{"compound": "wolframite-type nickel(II) molybdate", "method": "WC", "remark": "not the ground state", "largest spin moment on one atom [μB]": 1.499, "expt.": "NiMoO4 (C2/m): ordered moment = 1.45 μB (for Ni, 1.5 K, neutron powder diffraction)"}
{"compound": "Mg2NiBr6", "space_group": "No. 12", "system": "Te atom occupying a Br lattice site (next to 2 Mg and 1 Ni), on 1 of 18 sublattice sites", "method": "DFT-LDA", "remark": "doubtful: it includes the strain energy of another functional's geometry", "substitution energy [eV]": 2.61}
{"compound": "Ti2ZrMoTe8", "space_group": "P2/m", "system": "sheet, 1 layer", "method": "r²SCAN", "remark": "not the ground state", "work function [eV]": 4.99}
{"compound": "Ta10Nb2Ru3", "space_group": "No. 8", "method": "r²SCAN+D3(BJ)", "density of states within about 0.4 eV of the Fermi level [states/eV per atom]": 0.612}